Compound, Space group, System, Functional, Remark, Result, measured
GeSi5N8, Pm, -0.8% uniaxial strain along [100], GGA-PBE, -, length of lattice vector a 7.656 Å; length of lattice vector b 2.958 Å; cell parameter along the c axis 7.746 Å; volumetric mass density 3.537 g/cm^3; mean nearest-neighbour distance 1.748 Å; shortest Si nearest-neighbour distance 1.725 Å, -
Cu1 F1 Ge1 P1, "P4/mmm, #123", -, GGA-PBEsol, -, formation energy -0.54 eV per atom, -
Co1 Fe4 Mn3, "C2/m, #12", -1% uniaxial strain along [100], GGA-PBEsol, -, mean atomic volume 10.8 Å³/atom, -
Sc1 Si2 V1, "Pmc21, #26", +3% uniaxial strain along [001], PET-MAD-S 1.6 (machine-learned potential), -, strain energy Es 5.676 meV atom⁻¹; axial stress under uniaxial loading (tensile positive) 4.079 GPa, -
InGaTe2, P63mc, -, PBE+D3(BJ), -, volumetric mass density 5.604 g/cm^3; mean nearest-neighbour distance 2.696 Å; length of lattice vector a 4.188 Å; cell parameter along the c axis 17.16 Å; average distance from the Te site to its 3 nearest neighbors 2.774 Å, -
Al3 Bi1 O6, "R3, #146", -, SevenNet-0 (machine-learned potential), -, mean atomic volume 10.2 Å³/atom, -
LiAg7, Fm-3m, -, GGA-PBEsol, -, isotropic shear modulus μ (Hill approximation) 33.98 GPa; isotropic Young's modulus in the Voigt–Reuss–Hill (VRH) scheme 91.87 GPa; elastic stiffness coefficient c11 122.5 GPa; elastic stiffness coefficient c12 93.62 GPa; elastic stiffness coefficient c44 59.53 GPa, -
Hg1 Mn3 S1 Te3, "P3m1, #156", -, GGA-PBE, -, DOS within ~0.2 eV of EF 0.261 states/eV per atom; spin polarisation near the Fermi level -37.88 %; maximum atom-resolved spin moment 4.823 μB, -
Hf1 Zn3, "P63/mmc, #194", -, GGA-PBEsol, -, computed electronic band gap 0.00 eV, -
NiAl, R-3m, -, MACE-MPA-0 (machine-learned potential), -, mean atomic volume 12.5 Å³/atom, NiAl (Pm-3m): volume = 11.96 Å³/atom (diffraction)
ordered In0.6Al0.4As, "Cm, #8", -, GGA-PBEsol, -, hole effective mass (harmonic mean over directions) 0.081 m_e, -
Cs2 Fe2 O5 Rb4, "C2/m, #12", -, PBE+U, -, formation energy -1.45 eV per atom, -
Ag1 Bi1 O2, "P21/m, #11", -, GGA-PBE, doubtful: it includes the strain energy of another functional's geometry, formation energy -0.74 eV per atom, -
ordered CdS0.5Se0.5, "P-4m2, #115", P-4m2 order with 33% unlike pairs, r²SCAN, -, configurational energy (I212121 ordering taken as zero) 0.587 meV atom⁻¹, -
S1 Se1 W1, -, "2D slab, -1.2% biaxial strain in its plane", Stillinger-Weber (force field), without LO-TO splitting, top zone-centre optical mode 482 1/cm, -
Co1 Ni2 Pt1 Si4, "Pm, #6", +2% uniaxial strain along [001], r²SCAN, -, mean atomic volume 12.7 Å³/atom, -
ordered Ta0.375Nb0.625, "Pmmm, #47", -, GGA-PBEsol, -, formation energy 0.00 eV per atom, -
Ge1 Si5, "Imm2, #44", "+3% uniaxial strain along [001], other dimensions held", Tersoff (force field), -, strain energy Es 7.915 meV atom⁻¹; axial stress under uniaxial loading (tensile positive) 4.081 GPa, -
K4PbO4, P-1, at 0.5 GPa, GGA-PBE, -, mean atomic volume 21.9 Å³/atom, K4PbO4 (P-1) at ambient pressure: volume = 20.79 Å³/atom (diffraction)
Bi1 O4 Se2 Y3, "Amm2, #38", +0.5% biaxial strain in the (010) plane, LDA, -, mean atomic volume 17.1 Å³/atom, -
Ag1 Al1 Cl1 N1, "R3m, #160", -, PBE+D3(BJ), -, mean atomic volume 19.4 Å³/atom, -
Ti8Al2C3N3, P3m1, -, LDA, -, DOS within ~0.4 eV of EF 0.440 states/eV per atom, -
Co1 Ni2 Pt1, "R3m, #160", -, EAM (force field), -, isotropic shear modulus μ (Hill approximation) 60.88 GPa; isotropic Young's modulus in the Voigt–Reuss–Hill (VRH) scheme 164.1 GPa; elastic stiffness coefficient c11 279.0 GPa; elastic stiffness coefficient c12 142.2 GPa; elastic stiffness coefficient c13 120.9 GPa; elastic stiffness coefficient c33 290.7 GPa, -
Pd2CoF6, P42/mnm, -, r²SCAN, -, maximum atom-resolved spin moment 2.680 μB, -